DFT results

Crystal & Symmetry & System & observed & Theory & Remark & Result \\
\hline
tetragonal Ta$_{2}$Te & P4/nmm & - & - & rev-vdW-DF2 & - & density 12.54 g cm⁻³; mean NN distance 2.884 angstrom; length of lattice vector a 3.449 angstrom; c lattice constant 10.89 angstrom; average Ta-site bond length (14 nearest neighbors) 3.127 angstrom \\
trigonal PbHgSe$_{2}$ & P3m1 & - & - & DFT-PBEsol & - & length of lattice vector a 4.345 angstrom; c lattice constant 8.129 angstrom; density 7.070 g cm⁻³; mean NN distance 2.718 angstrom \\
triclinic Mn$_{3}$PdSb$_{12}$ & P-1 & - & - & DFT-PBE & - & magnetic moment per atom 0.12 μ_B/atom \\
orthorhombic CrGaS$_{2}$Cl$_{2}$ & Pmm2 & fixed CrGaS$_{2}$Br$_{2}$ cell & - & rev-vdW-DF2 & - & calculated band gap 0.40 eV \\
trigonal WSSe & P3m1 & - & - & PBE+D3(BJ) & - & formation energy from the elements -0.74 eV per atom \\
tetragonal ScPb$_{2}$BiO$_{6}$ & P4/mmm & - & - & MACE-MPA-0 (machine-learned potential) & - & volume per atom 14.9 Å³ per atom \\
Hf3Zr2TiN6 & Cm & -1% uniaxial strain along [100] & - & DFT-PBE & - & mean density of states in a window of roughly ±0.4 eV centred on E$_{F}$ 0.350 states/eV per atom; strain energy 1.739 meV per atom; longitudinal stress in uniaxial tension (+) or compression (−) -4.638 GPa \\
cubic KNaSbNbO$_{6}$ & F-43m & under biaxial strain of +3% in the (110) plane & - & HSE06@PBE & - & calculated band gap 3.57 eV \\
trigonal SiC (silicon carbide) & P3m1 & - & SiC (R3m): volume = 10.36 Å³/atom (diffraction) & GFN1-xTB (tight binding) & - & volume per atom 11.8 Å³ per atom \\
orthorhombic HfTiSi$_{4}$ & Amm2 & - & - & DFT-PBE & - & volume per atom 15.4 Å³ per atom \\
SnGe7Se8 & Cm & +0.8% biaxial strain in the (001) plane & - & DFT (LDA) & - & direction-averaged hole mass m$_{h}$ (harmonic mean) 0.320 m₀; strain energy 0.937 meV per atom; average in-plane normal stress (+ tensile, − compressive) 0.837 GPa \\
Hf$_{2}$CS MAX phase & - & - & - & DFT (LDA) & - & calculated band gap 0.00 eV \\
rock-salt strontium oxide & Fm-3m & - & highest zone-centre phonon = 227 cm⁻¹ (infrared dielectric response) & DFT (LDA) & without LO-TO splitting & highest phonon wavenumber at q = 0 (without LO–TO splitting) 218 cm^-1 \\
tetragonal Sb$_{2}$AlAs$_{3}$ & I-4m2 & fixed In$_{2}$AlAs$_{3}$ cell & - & DFT-r2SCAN & - & mean NN distance 2.533 angstrom; average Sb-site bond length (4 nearest neighbors) 2.693 angstrom \\
tetragonal Pb$_{5}$STe$_{4}$ & I4/mmm & +2% biaxial strain parallel to (001), zero out-of-plane strain & - & DFT-HSE06 & - & calculated smallest direct gap 0.862 eV \\
cubic Pb$_{2}$FeNbO$_{6}$ & Fm-3m & NM calculation & - & DFT-PBEsol & - & energy relative to the ferromagnetically initialized state 146.8 meV per Fe atom \\
orthorhombic W$_{3}$MoSe$_{4}$Te$_{4}$ & Pmm2 & - & - & DFT-r2SCAN & - & calculated smallest direct gap 0.972 eV \\
GaAlTe$_{2}$ & - & 2D form, in-plane ε$_{xx}$ = ε$_{yy}$ = -1.6% & - & DFT-PBEsol & - & strain energy 4.730 meV per atom; mean in-plane 2D stress (positive = tensile) -1.302 N/m \\
Mo3SnS8 & Imm2 & - & - & optB86b-vdW & - & mean density of states in a window of roughly ±0.4 eV centred on E$_{F}$ 0.223 states/eV per atom \\
tetragonal Hf$_{2}$SnSiO$_{8}$ & I-4m2 & under biaxial strain of +1% in the (001) plane & - & DFT-r2SCAN & - & strain along the (001) plane normal -0.631 % \\
cubic VNiSi & F-43m & - & - & DFT-PBE & - & formation energy from the elements -0.33 eV per atom \\
monoclinic PtNi$_{3}$Ge$_{2}$Si$_{2}$ & Pm & - & - & DFT-PBE & - & length of lattice vector a 5.391 angstrom; lattice constant b 3.493 angstrom; c lattice constant 5.863 angstrom; density 8.612 g cm⁻³; mean NN distance 2.354 angstrom; cell angle beta (conventional cell) 90.38 degrees \\
hexagonal Ti (titanium) & P6/mmm & external pressure of 6 GPa & Ti (P63/mmc) at ambient pressure: volume = 17.66 Å³/atom (diffraction) & CHGNet 0.3.0 (machine-learned potential) & - & volume per atom 16.0 Å³ per atom \\
tetragonal OsPt$_{2}$Ni & P4/mmm & - & - & DFT-r2SCAN & - & volume per atom 13.9 Å³ per atom \\
trigonal Cd$_{3}$ZnS$_{4}$ & P3m1 & +2.4% biaxial strain parallel to (0001), zero out-of-plane strain & - & mBJ & - & calculated smallest direct gap 2.877 eV \\
trigonal W$_{3}$MoSe$_{6}$Te$_{2}$ & P3m1 & - & - & PBE+D3(BJ) & - & length of lattice vector a 3.334 angstrom; c lattice constant 26.05 angstrom; density 9.116 g cm⁻³; mean NN distance 2.569 angstrom \\
monoclinic MgCdCu$_{2}$O$_{4}$ & Pm & ordered Pm structure with 46% unlike-atom pairs & - & WC & - & mean density of states in a window of roughly ±0.4 eV centred on E$_{F}$ 0.632 states/eV per atom; maximum site-projected spin moment 0.005 μB \\
CdZnTe2 & P3m1 & +1.6% biaxial strain in the (0001) plane, other dimensions held & - & DFT-PBEsol & - & m$_{e}$* 0.07 m₀ \\
hexagonal TaN (tantalum nitride) & P6$_{3}$mc & - & - & DFT-r2SCAN & - & mean density of states in a window of roughly ±0.2 eV centred on E$_{F}$ 0.185 states/eV per atom; Fermi-surface average of v$_{F}$ 2.792 10⁵ m/s \\
Pb5C3Ge2 & P3m1 & at 3 GPa & - & DFT-PBEsol & - & calculated band gap 0.00 eV \\
cubic Ti$_{6}$GaPb & Pm-3 & - & - & DFT-PBE & - & density 6.693 g cm⁻³; mean NN distance 2.624 angstrom; length of lattice vector a 5.192 angstrom; average Ti-site bond length (14 nearest neighbors) 3.017 angstrom \\
GeSi2C2Sn & Imm2 & at 9 GPa & - & PBEsol+D3 & - & mean density of states in a window of roughly ±0.2 eV centred on E$_{F}$ 0.226 states/eV per atom \\